We ran HSEsol on Sn3Bi6Te11Se in No. 8 and found that its calculated band gap is 0.8 eV.
When InGa3Se4 in R3m is calculated with HSE06+D3, the calculated band gap is 1.5 eV.
When Mn3Se4 in P63/m (no spin) is calculated with DFT-PBEsol, the calculated band gap is 0.0 eV.
When ZrCoNi2Al4 in No. 123 (on the lattice of TiCoNi2Al4) is calculated with hybrid DFT (HSE06), the calculated band gap is 0.0 eV.
As measured, Bi2MoO6 (orthorhombic Aurivillius, Pca21) has a band gap of 2.54 eV (powder, UV-vis diffuse reflectance). We ran DFT (r2SCAN) on Bi2MoO6 in No. 121 and found that its calculated band gap is 3.1 eV.
We ran BLYP on InGa3P3As in R3m and found that its calculated band gap is 0.3 eV.
When Rh7Al in No. 225 is calculated with WC, the calculated band gap is 0.0 eV.
We ran DFT-PBEsol on MoAlGe in No. 107 and found that its calculated band gap is 0.0 eV.
When C42H24N16O2 in No. 2 is calculated with r²SCAN+D3(BJ) (remark: doubtful: the gap is so narrow that the bands may be crossed or inverted), the calculated band gap is 0.0 eV.
When VMoB3 in No. 12 is calculated with HSE12s, the calculated band gap is 0.0 eV.
Experiment gives unstrained MoB2 (hexagonal, P6/mmm) a band gap of 0 eV (metallic, no gap). When alpha-molybdenum diboride in No. 191 (+1% uniaxial strain along [1-100], other dimensions held) is calculated with hybrid DFT (HSE06), the calculated band gap is 0.0 eV.
When ordered InZr0.5Ti0.5F5 in No. 12 is calculated with DFT-PBEsol, the calculated band gap is 1.7 eV.